First-principles data

trigonal Cu2InScO4 (P-3m1, No. 164); PBEsol (remark: without LO-TO splitting); highest phonon wavenumber at q = 0 (without LO–TO splitting): 731 1/cm
hexagonal VSeTe (P-6m2, No. 187), P-6m2 chemical order, 5% hetero-pairs; PBE+D3(BJ); DOS within ~0.4 eV of EF: 0.562 states/eV per atom; spin polarisation near the Fermi level: -22.24 %; largest atomic spin magnetic moment: 0.918 μB; energy relative to the P-6m2 ordering with 30% unlike pairs: -7.130 meV per atom
trigonal CdZnTe2 (P3m1, No. 156), under uniaxial strain of -1.5% in the [11-20] direction; GLLB-SC; calculated band gap: 1.4 eV
trigonal Cr2WAlN4 (P3m1, No. 156); PW91 (remark: doubtful: it includes the strain energy of another functional's geometry); formation energy per atom: -0.7 eV/atom
cubic GeSe; WC; V/N: 22 Å³/atom; vs experiment: GeSe (Pnma): volume 22.57 Å³/atom (diffraction)
orthorhombic BaCaTi2O6 (Imm2, No. 44); PBEsol (remark: without LO-TO splitting); highest phonon wavenumber at q = 0 (without LO–TO splitting): 800 1/cm
perovskite CsCdF3, ε_biax = +2% in the (111) plane; HSE06@PBE; calculated band gap: 5.2 eV
orthorhombic InTaO4 (Cmmm, No. 65), biaxially strained by +2% in the (100) plane, cell otherwise fixed; PET-MAD-S 1.6 (machine-learned potential); strain energy per atom: 14.35 meV per atom; mean in-plane normal stress in the tension-positive convention: 8.819 GPa